crystal; space group; system; functional; result; experimental value
EuNi2Ge2; I4/mmm, #139; -; DFT (PBE); "lattice parameter a 4.135 Å; unit-cell parameter c 10.06 Å; density ρ 8.008 g/cc; average nearest-neighbor distance 2.545 Å; shortest Eu–neighbor distance in the first coordination shell 3.217 Å; maximum first-shell bond length around europium 3.255 Å"; a = 4.144, c = 10.15 Å (ThCr2Si2-type tetragonal, 300 K, quoted from earlier experiment)
gamma-P3N5; Imm2; -1.2% biaxial strain in the (001) plane; DFT-LDA; "lattice parameter a 2.579 Å; lattice parameter b 12.65 Å; unit-cell parameter c 4.374 Å; density ρ 3.793 g/cc; average nearest-neighbor distance 1.657 Å; shortest N–neighbor distance in the first coordination shell 1.570 Å"; "P3N5 (Imm2): a = 2.613 Å (powder XRD, on the paper's own axes); unstrained P3N5 (γ, Imm2): density = 3.65 g/cm³"
ordered Sn0.5Ge0.5O2; Cmmm, #65; (001) plane strained biaxially by +2%; DFT (PBEsol); "lattice parameter a 6.585 Å; lattice parameter b 6.691 Å; unit-cell parameter c 3.015 Å; density ρ 6.384 g/cc; average nearest-neighbor distance 1.951 Å; shortest Sn–neighbor distance in the first coordination shell 2.030 Å"; -
ordered Al0.25Ga0.75BNAs; P-6m2, #187; -; PBE+D3(BJ); "lattice parameter a 6.564 Å; unit-cell parameter c 6.670 Å; density ρ 4.237 g/cc; average nearest-neighbor distance 1.888 Å"; -
TaW3Si8; C2/m, #12; ε_[100] = +2%, uniaxial; DFT (PBE); "lattice parameter a 8.762 Å; lattice parameter b 3.223 Å; unit-cell parameter c 12.59 Å; density ρ 9.362 g/cc; average nearest-neighbor distance 2.635 Å; shortest W–neighbor distance in the first coordination shell 2.618 Å"; -
Ba2Hf2P3Cl3; P-6m2, #187; (0001) plane strained biaxially by -3%; DFT (PBEsol); "lattice parameter a 6.486 Å; unit-cell parameter c 6.225 Å; density ρ 6.084 g/cc; average nearest-neighbor distance 2.705 Å; shortest Hf–neighbor distance in the first coordination shell 2.540 Å; maximum first-shell bond length around hafnium 2.749 Å"; -
InGaN2; Cm; +1.6% uniaxial strain along [100]; DFT (PBE); "lattice parameter a 12.69 Å; lattice parameter b 3.379 Å; unit-cell parameter c 5.916 Å; density ρ 6.333 g/cc; average nearest-neighbor distance 2.028 Å; shortest In–neighbor distance in the first coordination shell 2.137 Å"; -
ordered TiSi0.5Ge0.5; C2/m, #12; -; r2SCAN meta-GGA; "lattice parameter a 5.746 Å; lattice parameter b 7.532 Å; unit-cell parameter c 2.871 Å; density ρ 5.351 g/cc; average nearest-neighbor distance 2.623 Å; lattice parameter β (conventional cell) 101.1 deg"; -
LaHfNO2; Pmma, #51; pressure: 3 GPa; r2SCAN meta-GGA; "lattice parameter a 5.893 Å; lattice parameter b 3.953 Å; unit-cell parameter c 5.916 Å; density ρ 8.757 g/cc; average nearest-neighbor distance 2.140 Å; shortest O–neighbor distance in the first coordination shell 2.024 Å"; -
GaAl5N6; P31m; +1% biaxial strain in the (11-20) plane; DFT (PBE); "lattice parameter a 5.475 Å; unit-cell parameter c 5.112 Å; density ρ 3.641 g/cc; average nearest-neighbor distance 1.911 Å; shortest N–neighbor distance in the first coordination shell 1.898 Å; maximum first-shell bond length around nitrogen 1.996 Å"; -
ordered ZnS0.75Se0.25; P3m1, #156; (11-20) plane strained biaxially by +1.5%; DFT (PBEsol); "lattice parameter a 3.868 Å; unit-cell parameter c 12.76 Å; density ρ 4.448 g/cc; average nearest-neighbor distance 2.351 Å; shortest S–neighbor distance in the first coordination shell 2.337 Å; maximum first-shell bond length around sulfur 2.358 Å"; -
zincblende zinc monosulfide; -; -; DFT (PBEsol); "lattice parameter a 5.351 Å; density ρ 4.225 g/cc; average nearest-neighbor distance 2.317 Å"; a = 5.43 Å (zinc blende), density = 4.1 g/cm³ (zinc blende, average for mineral)